DFT results

SnBaO3 (R-3c, #167)
functional: PBEsol
remark: doubtful: the cell may not be fully relaxed
Γ-point frequency of the computational cell's topmost phonon branch: 742.8 cm-1

ordered Ga0.5Al0.5Sb (Pmn2_1, #31)
functional: PBEsol
formation enthalpy: -0.11 eV per atom

YRhAu2 (P4/mmm)
functional: PET-OMAD-S (machine-learned potential)
cell volume per atom: 17.5 Å³ per atom

ZnNiLa2 (Amm2, #38), (001) biaxial strain, ε = +3%
functional: HSE06
theoretical energy band gap: 0.00 eV

In2SrO4 (Pnma, #62)
functional: r2SCAN
ε_s: 13.3
expt.: static permittivity 11.2 (polycrystal, infrared reflectivity)

TiFeCoGa (F-43m)
functional: SevenNet-0 (machine-learned potential)
lowest ω_opt(Γ) (< 0 if imaginary): 120.8 cm-1

MnAuCaSi2 (I-4m2, #119)
functional: vdW-DF-cx
cell volume per atom: 17.8 Å³ per atom

cubic CdO2 (Pa-3), -1.2% biaxial strain in the (110) plane
functional: r2SCAN
strain energy per atom: 1.833 meV per atom
avg. in-plane stress (+ = tension): -1.953 GPa

AlKTe2 (I4/mcm, #140)
functional: PBEsol
cell volume per atom: 30.9 Å³ per atom

SnAg2MgTe4 (I-42m, #121)
functional: r2SCAN
calculated density: 5.359 g/cm3
mean NN distance: 2.789 Å
lattice parameter a: 6.431 Å
c: 13.02 Å
average distance from the Te site to its 4 nearest neighbors: 2.797 Å

Sr2La2NaLiS2Se4 (Amm2)
functional: HSE06
remark: doubtful: it includes the strain energy of another functional's geometry
excess enthalpy over a mechanical mixture of Cmcm SrLaNaSSe2 and Cmcm SrLaLiSSe2: 0.966 meV per atom

TaP (I4_1md, #109), ε_[001] = -3.6%, uniaxial
functional: HISS+SOC
cell volume per atom: 15.2 Å³ per atom